DFT results

compound, symmetry, theory, volume [Å³ per atom], observed
SrNiSn2Sb, I4mm, DFT-r2SCAN, 25, -
CdSiTe3, C2/m, r2SCAN+rVV10, 34, -
Cs2Zn3S4, Ibam, DFT-HSE06, 26, -
K2ZnI4, P21/m, DFT-PBE, 44, -
Ba2AuAs, Cmcm, DFT-r2SCAN, 34, -
Ta2CoC, P63/mmc, DFT-r2SCAN, 13, -
CoICl, Cc, DFT-r2SCAN, 33, -
(SCl3)2(S2O7), C2, r2SCAN+D4, 21, -
PNH3I3, Cm, optB86b-vdW, 22, -
Li3Pd2Ag4Al3, I4/mmm, DFT-r2SCAN, 15, -
LaCdAsO, P4/nmm, r2SCAN+rVV10, 20, -
Li2NiVO4, Cm, DFT-r2SCAN, 8, -
HfTeS, P3m1, r2SCAN+rVV10, 27, -
Ni3MoO4(TeO3)2, P212121, r2SCAN+U, 14, "volume = 13.81 Å³/atom (293 K, diffraction)"
CsBaCuF5, C2/c, DFT-r2SCAN, 22, -
Nb3C2, P-3m1, DFT-r2SCAN, 13, -
Ba3PdSe5, P21/m, r2SCAN+rVV10, 31, -
LiPO2F2, P-421m, rev-vdW-DF2, 13, -
ThReSi, I41md, DFT-r2SCAN, 21, -
Ba2YInSe5, Cmc21, DFT-r2SCAN, 30, "volume = 29.37 Å³/atom (153 K, diffraction)"
Na2PdH2, I4/mmm, DFT-r2SCAN, 14, -
orthorhombic CsSnBr3, Pnma, DFT-PBE, 40, -
CsAu2P, P4/nmm, r2SCAN+rVV10, 28, -
Cs3Zn4Sb5O18, P-62c, r2SCAN+rVV10, 17, -